r²SCAN gives ordered Zr₀.₇₅Ti₀.₂₅AgIn (No. 215) a maximum phonon frequency at Γ (simulation cell) of 202.3 1/cm and a ΔE_mix vs. F4̄3m ZrAgIn and F4̄3m TiAgIn of 7.184 meV per atom. r²SCAN gives NiCuAg₃ (No. 8) (at a pressure of 16 GPa) a lattice parameter along the a axis of 8.308 Å, a unit-cell edge length b of 3.794 Å, a unit-cell parameter c of 5.827 Å, a density ρ of 11.08 g/cc, an average nearest-neighbor distance of 2.594 Å and a shortest Ni–neighbor distance in the first coordination shell of 2.587 Å. TASK gives MnZrF₆ (No. 148) (remark: doubtful) a hole effective mass mh* harmonically averaged over directions of 1.852 m_0. Measurements on unstrained SrFeO3 (Pm-3m) find a saturation moment per atom of 0.7 μB (in a saturating field, 4 K, pulsed-field magnetization along [111]). HISS predicts that cubic perovskite SrFeO₃ (uniaxially strained by +4.5% along [001]) has a magnetic moment per atom of 0.8 μ_B/atom. HSE06 gives MoGeO₂ (No. 12) (remark: without LO-TO splitting) a highest phonon wavenumber at q = 0 (without LO–TO splitting) of 609 1/cm. r2SCAN+D3(BJ) gives HfPt3S8 (P-3m1) (+3% biaxial strain in the (0001) plane, other dimensions held) a ΔE vs. the undeformed cell of 25.33 meV per atom and an average in-plane stress (tensile positive) of 6.535 GPa. PBEsol gives Ti3Mg2 (R-3m) (-2.4% biaxial strain in the (0001) plane) a magnetic moment per atom of 0.4 μ_B/atom. WC gives ordered Cs₁.₂₅Rb₀.₇₅Te (No. 6) (remark: doubtful: it includes the strain energy of another functional's geometry) a formation enthalpy of -1.0 eV per atom.